DFT results

Experimentally, K2PtC2 (P-3m1) has a = 5.094, c = 5.227 Å (4 K, neutron powder diffraction). When K2PtC2 in P-3m1 is calculated with DFT (PBE), the a-axis length is 5.216 Å, the c lattice constant is 5.221 Å, the ρ is 4.013 g/cm^3, the mean NN distance is 2.129 Å, the shortest bond length from Pt to its first coordination sphere is 1.972 Å and the maximum distance from Pt to its first-shell neighbors is 1.972 Å.

We ran PET-MAD-S 1.6 (machine-learned potential) on As1 I1 Mg2 in R3m and found that its cell volume per atom is 31.9 Å^3/atom.

When TiGe2 in Cmcm is calculated with SCAN, the DOS near EF (about ±0.2 eV) is 0.305 states/eV per atom.

We ran DFT (r2SCAN) on Ge3 Ru4 Si1 in R3 and found that its formation energy is -0.36 eV per atom.